Simulation summary

EAM (force field) gives Zr$_{4}$Al$_{3}$ (P6/mmm) (+1.2% biaxial strain in the (0001) plane) (remark: doubtful: it relaxed to a cell whose proportions differ from the given one's by over 8%) a volume of 20.8 Å³/atom.
DFT (LDA) predicts that TaVCo4 (F-43m) (-2.4% uniaxial strain along [001]) (remark: doubtful) has a net magnetic moment of 0.00 μB/atom.
DFT-PBEsol predicts that NiCu4Al2 (R3m) has a density of states within about 0.2 eV of the Fermi level of 0.400 states/eV per atom.
DFT-PBEsol predicts that TiWAs$_{2}$ (Imm2) (-0.5% biaxial strain in the (010) plane) has a lattice constant a of 3.312 Å, a lattice constant b of 3.407 Å, a lattice constant c of 11.34 Å, a density of 9.904 g/cm³, a mean distance to the nearest neighbour of 2.532 Å and a shortest distance from As to its first shell of neighbours of 2.524 Å.
DFT-PBEsol predicts that HfSiO$_{4}$ (P2$_{1}$) (-3% biaxial strain in the (001) plane) (remark: doubtful) has a hole mass (harmonic mean over directions) of 3.953 m_e.
r²SCAN+rVV10 gives Ge$_{2}$Bi$_{2}$SeTe$_{4}$ (Cm) a formation energy of -0.13 eV/atom.
DFT-PBE gives Ca$_{4}$Co$_{5}$AsP$_{4}$ (Cmcm) a lattice constant a of 3.835 Å, a lattice constant b of 29.92 Å and a lattice constant c of 8.098 Å.
DFT-PBEsol gives Rb2TeCl3Br3 (R3m) (+3% uniaxial strain along [11-20]) an energy relative to the unstrained cell of 1.147 meV/atom, a uniaxial stress, positive in tension of 0.392 GPa and a hole mass (harmonic mean over directions) of 1.809 m_e.
DFT-PBE predicts that SnGeO4 (Cmmm) has a lattice constant a of 6.526 Å, a lattice constant b of 6.643 Å, a lattice constant c of 3.084 Å, a density of 6.343 g/cm³, a mean distance to the nearest neighbour of 1.951 Å and a shortest distance from Sn to its first shell of neighbours of 2.051 Å.
DFT-r2SCAN predicts that Sn$_{3}$Si$_{3}$N$_{8}$ (Pm) (+2.4% biaxial strain in the (010) plane) has a computed band gap of 1.53 eV.
DFT-r2SCAN predicts that a sheet of BiIn$_{3}$Se$_{3}$Te$_{3}$ has a mean electron effective mass of 0.52 m_e.
PBE+D3(BJ) predicts that ZrTiSe2S2 (P3m1) has a density of states within about 0.4 eV of the Fermi level of 0.237 states/eV per atom.
SevenNet-l3i5 (machine-learned potential) predicts that NaLiSe$_{2}$ (P3m1) (remark: without LO-TO splitting) has a highest zone-center phonon frequency of 263 cm-1.
When unstrained Sb (A7 (Sb-I), R-3m) is measured, the highest zone-centre phonon is 149.8 cm⁻¹ (300 K, Raman spectroscopy). PET-OMAD-S (machine-learned potential) gives rhombohedral Sb (R$\bar{3}$m) (-0.5% biaxial strain in the (0001) plane) (remark: without LO-TO splitting) a highest zone-center phonon frequency of 136 cm-1.
DFT-PBE predicts that Ta$_{2}$MoRu$_{3}$Si$_{3}$ (Amm2) has a density of states within about 0.2 eV of the Fermi level of 0.676 states/eV per atom.
optB88-vdW predicts that Pb$_{3}$SnO (Pm$\bar{3}$m) (remark: doubtful) has a density of states within about 0.2 eV of the Fermi level of 0.232 states/eV per atom.
PET-OMAD-S (machine-learned potential) gives TaVO$_{5}$ (P2$_{1}$/m) (-2% biaxial strain in the (100) plane) an energy relative to the unstrained cell of 12.70 meV/atom and a mean in-plane stress, positive in tension of -7.830 GPa.
mBJ gives MgS (P6$_{3}$mc) a computed band gap of 5.06 eV.
DFT-r2SCAN gives Zr3SiO8 (Immm) a formation energy of -3.41 eV/atom.
When unstrained ZnS (F-43m) is measured, the volume is 20.51 Å³/atom (diffraction). Stillinger-Weber (force field) gives zinc-blende ZnS (F-43m) (-2.4% biaxial strain in the (001) plane) a volume of 19.4 Å³/atom.
PET-OMat-S (machine-learned potential) gives Co$_{2}$Ni$_{3}$Si$_{10}$ (Immm) (+2% biaxial strain in the (001) plane) an energy relative to the unstrained cell of 6.887 meV/atom and a mean in-plane stress, positive in tension of 4.091 GPa.
GW (G0W0 from PBE) predicts that SnTeO$_{4}$ (Cmmm) (at 15 GPa) has a computed band gap of 1.23 eV.
DFT (LDA) gives GaBi (F-43m) (on the lattice of GaSb) a mean distance to the nearest neighbour of 2.624 Å and a mean distance from the Bi site to its 4 nearest neighbours of 2.624 Å.
PBE+D3(BJ) predicts that LiGaCl$_{4}$ (C2/m) has a density of 2.870 g/cm³, a mean distance to the nearest neighbour of 2.382 Å, a lattice constant a of 11.87 Å, a lattice constant b of 3.555 Å, a lattice constant c of 6.117 Å and a β of the conventional cell of 101.5 °.
In experiments on BiScO3 (C2) at ambient pressure, the volume is 13.73 Å³/atom (diffraction). MACE-MPA-0 (machine-learned potential) predicts that BiScO$_{3}$ (P4mm) (at 12 GPa) has a volume of 13.3 Å³/atom.
DFT-PBEsol predicts that ScGa$_{3}$N$_{4}$ (Pm$\bar{3}$m) (+1.5% biaxial strain in the (110) plane) (remark: doubtful) has a lowest optical phonon at the zone centre (negative if imaginary) of 61.38 cm⁻¹.
PW91 predicts that YCd3 (Fm-3m) has a density of states within about 0.2 eV of the Fermi level of 0.346 states/eV per atom, a mean Fermi velocity of 7.862 10⁵ m/s, a shear modulus (Hill average) of 21.64 GPa, a Young's modulus (Hill average) of 57.86 GPa, an elastic constant C11 of 73.38 GPa and an elastic constant C12 of 52.10 GPa.
DFT-PBEsol gives Sc2Al3BN6 (P3m1) (remark: doubtful: it includes the strain energy of another functional's geometry) a formation energy of -1.30 eV/atom.
DFT-PBE gives TmCo9In2 (P63/mmc) a formation energy of -0.02 eV/atom.
PET-MAD-S 1.6 (machine-learned potential) predicts that Pb9Si7 (Cm) has a volume of 31.4 Å³/atom.
DFT-PBE predicts that Ga$_{4}$Al$_{2}$P$_{3}$Sb$_{3}$ (P$\bar{4}$m2) (-2.4% uniaxial strain along [110]) has a computed smallest direct gap of 0.200 eV.
PBE+U predicts that NiNaF$_{3}$ (Pm$\bar{3}$m) (remark: doubtful) has a lowest optical phonon at the zone centre (negative if imaginary) of -32.48 cm⁻¹.